Calculated properties

At the PET-MAD-S 1.6 (machine-learned potential) level, RhCu2Ga (space group P4/mmm) (remark: without LO-TO splitting) shows a highest-frequency Γ mode without LO–TO splitting of 241 cm-1. In experiments on unstrained LuVO4 (I41/a), the highest zone-centre phonon is 830 cm⁻¹ (Raman). According to r²SCAN, scheelite-type LuVO4 (space group I41/a) (-0.5% biaxial strain in the (110) plane) (remark: without LO-TO splitting) has a highest-frequency Γ mode without LO–TO splitting of 846 cm-1. According to PBEsol, AgCuAl6 (space group Fm-3m) (remark: without LO-TO splitting) has a highest-frequency Γ mode without LO–TO splitting of 357 cm-1. According to r²SCAN, Fe4BiAs (space group Imma) (remark: without LO-TO splitting) has a highest-frequency Γ mode without LO–TO splitting of 294 cm-1.